DFT results

PBE gives Bi2TaNb3Ge4Sb2 in No. 107 (remark: doubtful: it includes the strain energy of another functional's geometry) an enthalpy of formation of -0.18 eV atom⁻¹.

r2SCAN+D3(BJ)-ATM+SOC gives bismuth(III) telluride (Bi2Te3) in No. 166 (biaxially strained by -1.6% in the (0001) plane) a volume per atom of 34.5 Å³/atom. When unstrained Bi2Te3 (R-3m) is measured, the volume is 33.87 Å³/atom (diffraction).

PBE predicts that body-centered cubic ruthenium metal has an electronic density of states near the Fermi level (within about 0.2 eV) of 2.020 states/eV per atom and a ⟨vF⟩ of 3.605 10⁵ m/s.

CHGNet 0.3.0 (machine-learned potential) gives wurtzite aluminum arsenide a lowest zone-center optical phonon frequency (negative if imaginary) of 51.40 1/cm.

SCAN gives SrHfO3 in P4mm a calculated smallest valence-to-conduction band gap at the same k-point of 4.583 eV. Measurements on SrHfO3 (Pnma) find a band gap of 6.1 eV (film, spectroscopic ellipsometry).

PBEsol predicts that BaCaTi2O6 (barium calcium titanium oxide) in No. 225 (ε_biax = +3% in the (110) plane, all other strains zero) (remark: without LO-TO splitting) has a highest Γ-point phonon frequency of 739 1/cm.

PBE predicts that PtNiGeSi in Pm (-2.4% biaxial strain in the (001) plane) has a volume per atom of 14.3 Å³/atom.

r2SCAN predicts that TaNbSi2 in R-3m has a DOS at EF of 0.548 states/eV per atom and a ⟨vF⟩ of 6.039 10⁵ m/s.

GLLB-SC gives PZO (PbZrO3) in No. 38 (uniaxial strain ε = +2% along [010]) a calculated band gap of 4.78 eV.

PBE gives anatase-type stannic oxide (remark: doubtful) a mh* (harmonic average over directions) of 3.307 m0.

r2SCAN predicts that 4H-germanium carbide (P63mc starting geometry) has an a-axis lattice constant of 3.227 Å, a length of lattice vector c of 10.58 Å, a mass per unit volume of 5.893 g/cc, a mean nearest-neighbour distance of 1.977 Å and a shortest Ge–X distance (X any atom) of 1.976 Å.

LAK predicts that anti-CdI2-type tungsten semicarbide has an electronic density of states near the Fermi level (within about 0.2 eV) of 0.441 states/eV per atom and a ⟨vF⟩ of 7.275 10⁵ m/s.

PBEsol predicts that Fe2Co4GePb in No. 123 has a volume per atom of 12.3 Å³/atom.

r2SCAN gives MnSe in P63/mmc a largest on-site spin moment of 4.218 μ_B.

PET-OMAD-S (machine-learned potential) gives Ta2V2CN3 in No. 187 a second-order elastic constant C44 of 207.9 GPa, a polycrystalline Poisson's ratio ν (Hill average) of 0.282, a longitudinal sound velocity vl (polycrystalline) of 6.917 km/s, a shear sound speed (polycrystalline) of 3.812 km/s and a Debye temperature from elastic constants of 592.5 K.

PET-OMAD-S (machine-learned potential) predicts that Zr2TiMoN4 (zirconium titanium molybdenum nitride) in No. 119 (biaxially strained by +2% in the (001) plane) has a volume per atom of 11.0 Å³/atom.